Simulation summary

When ScInN₂ in R-3m, rhombohedral (uniaxial strain ε = -1.5% along [0001]) is calculated with DFT (r2SCAN), the one-third of the trace of the high-frequency dielectric tensor is 8.057. When RuCrCN in P6₃mc, hexagonal (external pressure of 7.5 GPa) is calculated with DFT (r2SCAN), the average DOS within approximately ±0.2 eV of the Fermi level is 0.645 states/eV per atom. We ran PET-MAD-S 1.6 (machine-learned potential) on Hg₅S₄Se in R3m, rhombohedral and found that its softest optical mode frequency at q = 0 (negative if unstable) is 16.35 1/cm. We ran SevenNet-l3i5 (machine-learned potential) on Sn₄Ge₃Si₅ in Cm, monoclinic and found that its θD^el is 248.7 K. When Al₂NbSbO₈ in Cm, monoclinic is calculated with DFT-PBEsol, the softest optical mode frequency at q = 0 (negative if unstable) is 114.6 1/cm, the one-third of the trace of the high-frequency dielectric tensor is 3.990 and the zero-frequency electronic refractive index (directional average) is 1.997. When YBi₂ in Cmce, orthorhombic is calculated with DFT-PBEsol, the average DOS within approximately ±0.4 eV of the Fermi level is 0.427 states/eV per atom. We ran DFT-PBE on TaVN2 in P4/mmm (remark: doubtful) and found that its average DOS within approximately ±0.2 eV of the Fermi level is 0.753 states/eV per atom. We ran DFT-PBE on Nb₅N₆ in P6₃/mcm, hexagonal (biaxially strained by -1.6% in the (10-10) plane) and found that its average DOS within approximately ±0.4 eV of the Fermi level is 0.286 states/eV per atom and its average of the two in-plane principal stresses (tension taken as positive) is -9.051 GPa. We ran SevenNet-0 (machine-learned potential) on Ni and found that its Hill shear modulus is 83.34 GPa, its VRH Young's modulus is 222.6 GPa, its elastic constant C11 is 292.3 GPa, its elastic constant C12 is 191.7 GPa and its elastic constant C44 is 116.9 GPa. When it is measured, the shear modulus is 78.5 GPa (fcc), the Young's modulus is 206 GPa (purity >98%), the C11 is 246.5 GPa (single crystal, 293 K, adiabatic), the C12 is 147.3 GPa (fcc) and the C44 is 124.2 GPa (single crystal, 300 K). We ran PET-OMat-S (machine-learned potential) on Co₄CdB₄Pb in Cmmm, orthorhombic and found that its E_form is 0.02 eV per atom. When W₄Se₇Te in Pm, monoclinic (+1.6% biaxial (001) strain at constant perpendicular cell length) is calculated with PBE+D3(BJ), the strain energy is 6.959 meV/atom and the average of the two in-plane principal stresses (tension taken as positive) is 3.377 GPa. When Al₂TeSe in R3m, rhombohedral is calculated with PBE+D3, the volume per atom is 28.4 Å^3/atom. When Te in Pm-3m, cubic is calculated with DFT-PBE, the volume per atom is 32.7 Å^3/atom. Measurements on Te (P3221) find a volume of 33.77 Å³/atom (diffraction). We ran rev-vdW-DF2 on BAs in P63/mmc (remark: doubtful) and found that its c is 7.430 angstrom. We ran PBE0@PBE on Si₃Ge₅ in P-43m, cubic and found that its calculated E_gap is 1.44 eV. We ran DFT-PBEsol on Na₄BaS₂Cl₂ in P4/mmm, tetragonal and found that its elastic constant C13 is 15.20 GPa, its elastic constant C33 is 36.28 GPa, its elastic constant C44 is 4.24 GPa, its Voigt-Reuss-Hill Poisson ratio ν_VRH is 0.352, its speed of sound (longitudinal, polycrystalline) is 3.775 km/s and its shear sound speed (polycrystalline) is 1.804 km/s. When HfNbSn₂O₈ in P-4m2, tetragonal is calculated with DFT-PBE, the volume per atom is 11.6 Å^3/atom. We ran AM05 on Pd2Si in Pnnm and found that its average DOS within approximately ±0.4 eV of the Fermi level is 0.429 states/eV per atom. We ran optB88-vdW on Mo₃ReS₅Se₃ in P3m1, trigonal and found that its E_form is -0.85 eV per atom. When GaN (biaxially strained by -1.5% in the (0001) plane) is calculated with r2SCAN+D3(BJ)-ATM, the static εr is 9.5. Experiment gives unstrained GaN (P63mc) a static permittivity of 9 (300 K). When hexagonal diamond Si in P63/mmc is calculated with GW (G₀W₀@PBE), the calculated direct gap Eg,dir is 1.589 eV. Experimentally, Si (Fd-3m) has a smallest direct gap of 3.5 eV (approximate value). When an ultrathin sheet of Sn₂SeTe is calculated with DFT (r2SCAN) (remark: doubtful: the k-points may have missed a band edge, or a crossing of bands), the ionization potential is 4.35 eV. When Sr2SnS4 in Ama2 (-1.2% biaxial strain in the (010) plane) is calculated with MACE-MPA-0 (machine-learned potential), the volume per atom is 27.2 Å^3/atom. Experiment gives unstrained Sr2SnS4 (Ama2) a volume of 26.61 Å³/atom (diffraction). When GeSi₃ in P-3m1, trigonal is calculated with DFT-PBE, the lattice constant a is 3.895 angstrom, the c is 12.87 angstrom, the ρ_calc is 3.082 g/cm^3 and the average nearest-neighbor distance ⟨dNN⟩ is 2.384 angstrom.